Calculations on tetragonal InScY2N4 (No. 123) (+1.5% equibiaxial strain in (001)) with DFT-r2SCAN yield a strain energy of 6.566 meV atom⁻¹ and an average in-plane stress (tensile positive) of 5.018 GPa.
With DFT-r2SCAN, we obtain for tetragonal Al3AuLa (No. 107) a phonon-limited basal-plane resistivity at 300 K of 13.74 uOhm cm, a phonon-limited electrical resistivity ρc at 300 K of 16.13 uOhm cm, an EPC constant λ of 0.222 and an electronic mean free path ℓ at 300 K of 16.78 nm.
With N12, we obtain for tetragonal ZnRu2Ti3 (No. 123) an E_form of -0.53 eV/atom.
With DFT-HSE06, we obtain for tetragonal ZnIrBa2N (No. 123) a lowest zone-centre optic mode frequency (negative when imaginary) of 32.19 1/cm.
With r2SCAN0, we obtain for MgSbSe2Br (C2/m) a calculated minimum direct energy gap of 3.084 eV.
With evGW0@r2SCAN, we obtain for monoclinic HfSe2Br2 (No. 12) a calculated bandgap energy of 2.67 eV.
In the lab, CdK4P2 (R-3m) shows a = 5.681 Å (single crystal, single-crystal X-ray diffraction). With DFT-PBEsol, we obtain for rhombohedral CdK4P2 (No. 166) a density of 2.234 g/cm^3, an average distance from each atom to its closest neighbor of 2.893 Å, a lattice parameter along the a axis of 5.630 Å, a cell length c of 26.87 Å and a mean first-shell distance at the P site of 2.390 Å.
With DFT-PBEsol, we obtain for tetragonal HgZnBe2S4 (No. 111) an E_form of -0.74 eV/atom.
Calculations on tetragonal InCd2AgO4 (No. 121) with DFT (LDA) yield a polycrystalline shear modulus in the Voigt-Reuss-Hill approximation of 4.76 GPa, a Hill-averaged Young's modulus of 14.11 GPa, an elastic tensor component C11 of 129.3 GPa, an elastic tensor component C12 of 127.1 GPa, an elastic tensor component C13 of 118.9 GPa and an elastic tensor component C33 of 121.2 GPa.
Measurements on unstrained SnGaKS4 (cubic, Pa-3) find a band gap of 2.1 eV. Calculations on tetragonal SnGaKS4 (No. 82) ((001) plane strained biaxially by +1.5%, remaining dimensions unchanged) with CAM-B3LYP yield a calculated bandgap energy of 6.10 eV.
With DFT-r2SCAN, we obtain for tetragonal ZnAg2I4 (No. 82) a lowest zone-centre optic mode frequency (negative when imaginary) of 27.99 1/cm, a mean high-frequency relative permittivity of 4.422, a n∞ (orientational average) of 2.103 and a Δn (ne − no) of -0.024.
With DFT-PBEsol, we obtain for trigonal Ga2Cu2YMg (No. 164) (constrained to the MgYIr2Ga2 lattice) a bulk resistivity at room temperature of 20.2 uOhm cm.
With HISS, we obtain for gamma-CuTi-type AgTi (uniaxial strain ε = +0.8% along [110]) (remark: without LO-TO splitting) a highest optical phonon frequency at Γ of 327 1/cm.
With DFT-HSE06, we obtain for Mo3Co2Ni (P-6m2) (on the lattice of Mo3Ru2Ni) (remark: doubtful) a net spin moment of 0.60 μ_B/atom.
With DFT-PBEsol, we obtain for double perovskite TaAlSr2O6 (under 10 GPa) a V/N of 11.2 Å³/atom.
Calculations on ScVO4 (P2/c) with DFT-r2SCAN yield a longitudinal sound velocity vl (polycrystalline) of 7.502 km/s, a polycrystalline transverse sound velocity of 3.708 km/s and a Debye temperature ΘD from the average sound velocity of 570.5 K.
With r2SCAN+D3(BJ)-ATM+SOC, we obtain for orthorhombic ordered Ta0.75Nb0.25 (No. 63) a calculated bandgap energy of 0.00 eV.
Calculations on Ba2ScZrO6 (Fm-3m) with DFT-PBEsol yield a Debye temperature ΘD from the average sound velocity of 495.5 K.
Calculations on orthorhombic CdLi2SiS2Te2 (No. 42) with HISS yield a calculated bandgap energy of 1.95 eV.
With r2SCAN+D3(BJ), we obtain for Sn3S2Se4 (P-3m1) a V/N of 25.2 Å³/atom.
Calculations on LiAg5Sb2O8 (P-4) with AM05 yield an E_form of -0.64 eV/atom.
Calculations on AlB2N2P (I-4m2) with DFT (LDA) yield a calculated bandgap energy of 1.08 eV.
With DFT-HSE06, we obtain for TaGeSi (F222) (remark: doubtful: it includes the strain energy of another functional's geometry) an E_form of -0.35 eV/atom.
With mTASK, we obtain for rhombohedral ordered Mg0.2Cd0.8Se (No. 160) a hole conductivity effective mass (directional harmonic mean) of 0.440 m₀.